Simulation summary

| compound | symmetry | case | method | volume [Å³ per atom] | lab value |
|---|---|---|---|---|---|
| zinc-blende SnC | F-43m | - | DFT (LDA) | 15.6 | - |
| orthorhombic ordered Si₀.₅Ge₀.₅O₂ | Cmmm, No. 65 | -1.5% [001] uniaxial strain | PET-OMAD-S (machine-learned potential) | 8.6 | - |
| orthorhombic SnGeSi | Imm2, No. 44 | -1.6% isotropic strain within the (100) plane | DFT (r2SCAN) | 24.8 | - |
| cubic ordered SrHf₀.₅Zr₀.₅O₃ | Fm3̄m, No. 225 | at 5 GPa | DFT-PBE | 13.9 | - |
| rhombohedral SrLi₄CTe | R3m, No. 160 | at 3 GPa | rSCAN | 16.8 | - |
| matlockite-type BaFCl | P4/nmm | +2.4% biaxial strain in the (001) plane | DFT-PBE | 24.4 | unstrained BaFCl (P4/nmm): volume 23.25 Å³/atom (diffraction) |
| BaSrNb2O6 | Fm-3m | - | DFT-PBEsol | 13.3 | - |
| cubic NbNiSi | F4̄3m, No. 216 | at 4.5 GPa | revTPSS | 14.4 | - |
| tetragonal ordered ZnS₀.₅Se₀.₅ | P4̄m2, No. 115 | - | Stillinger-Weber (force field) | 21.5 | - |
| monoclinic ordered Mg₀.₅Zn₀.₅O | Cm, No. 8 | - | DFT-PBE | 12.3 | - |
| cubic HfO2 | Fm-3m | - | DFT-PBE | 11.0 | volume 11.15 Å³/atom (diffraction) |
| LaTi2S4I | P4/mmm | - | DFT-PBE | 26.8 | - |
| rhombohedral Si₃C | R3m, No. 160 | - | PBE+D3(BJ) | 14.2 | - |
| tetragonal LuAlN₂ | I4₁/amd, No. 141 | - | DFT-PBE | 11.3 | - |
| ZrWN2 | R-3m | - | DFT-PBEsol | 10.8 | - |
| FeB-type HfSi | - | - | DFT-PBE | 17.2 | volume 16.97 Å³/atom (diffraction) |